We ran r2SCAN+D4 on tetragonal CuGaCl4 [P-42c, No. 112] and found that its cell volume per atom is 24.0 Å^3/atom. Measurements on it find a volume of 24.90 Å³/atom (288 K, diffraction).
We ran HSE06 on orthorhombic Cs2Se2S [Pmn2_1, No. 31] and found that its computed smallest direct band-gap energy E_g,dir is 1.77 eV and its computed energy gap including spin-orbit interaction is 1.73 eV.